| Compound | Symmetry | System | Theory | Remark | Result | experiment |
|---|---|---|---|---|---|---|
| ZrNb2C3 | P-3m1 | on the lattice of TaNb2C3 | PBEsol | - | 300 K lattice-scattering resistivity in the basal plane 17.68 μΩ·cm; phonon-limited resistivity along the c axis at 300 K 17.16 μΩ·cm; total EPC strength λ 0.567; electron mean free path at 300 K 6.262 nm | - |
| α-potassium hydrogen fluoride | - | - | PBEsol | - | electron band mass 0.56 m_e | - |
| MgB₂SnO₆ | #148 | - | PBE | - | calculated Eg (direct) 3.776 eV | - |
| ordered Ga₀.₅Al₀.₅N | #123 | -2% uniaxial strain along [001] | r²SCAN | - | minimum optical phonon frequency ω_min at the Γ point (imaginary modes negative) 227.6 cm^-1 | - |
| wurtzite zinc telluride | #186 | - | PBEsol | without LO-TO splitting | highest optical phonon frequency at Γ 184 cm^-1 | ZnTe (zinc blende, F-43m): highest zone-centre phonon 177 cm⁻¹ (single crystal, 300 K, off-resonance Raman) |
| niobium subcarbide | #164 | - | r²SCAN | - | 300 K lattice-scattering resistivity in the basal plane 24.51 μΩ·cm; phonon-limited resistivity along the c axis at 300 K 20.34 μΩ·cm; total EPC strength λ 0.206; electron mean free path at 300 K 13.00 nm | Nb2C (hcp, P63/mmc): resistivity 65 μΩ cm (298 K) |
| metallic lithium | #229 | at 3 GPa | PBEsol | - | stiffness matrix element C44 12.43 GPa; Voigt-Reuss-Hill Poisson ratio ν_VRH 0.411 | Li (Im-3m) at ambient pressure: C44 9.6 GPa (single crystal); Li (cubic, Im-3m) at ambient pressure: Poisson's ratio 0.3734 (298 K) |
| w-boron nitride | - | +1.6% biaxial strain in the (11-20) plane | PBEsol | - | bulk modulus 345 GPa | unstrained BN (wurtzite, P63mc): bulk modulus 400 GPa (300 K) |
| CsCl-type MgSc | - | - | PBEsol | without LO-TO splitting | highest optical phonon frequency at Γ 265 cm^-1 | - |
| InB₃N₄ | #215 | - | r²SCAN | doubtful | harmonic mean of the directional hole effective masses 0.908 m_e | - |
| matlockite-type SrFBr | P4/nmm | - | PBEsol | - | calculated E_gap 5.02 eV | - |
| AlBP₂ | #115 | at 15 GPa | r²SCAN | - | harmonic mean of the directional hole effective masses 0.315 m_e | - |
| Heusler TiAu₂In | - | - | PET-OMAD-S (machine-learned potential) | - | minimum optical phonon frequency ω_min at the Γ point (imaginary modes negative) 82.64 cm^-1 | - |
| rock salt rubidium bromide | #225 | - | PBE | - | cell volume per atom 43.1 A^3/atom | volume 40.65 Å³/atom (diffraction) |
| thallium indium disulfide-II | #166 | - | PET-OMat-S (machine-learned potential) | - | cell volume per atom 24.9 A^3/atom | volume 23.39 Å³/atom (diffraction) |
| lithium fluoride | #225 | +2% uniaxial strain along [001] | PBE | - | cell volume per atom 8.5 A^3/atom | unstrained LiF (Fm-3m): volume 8.17 Å³/atom (diffraction) |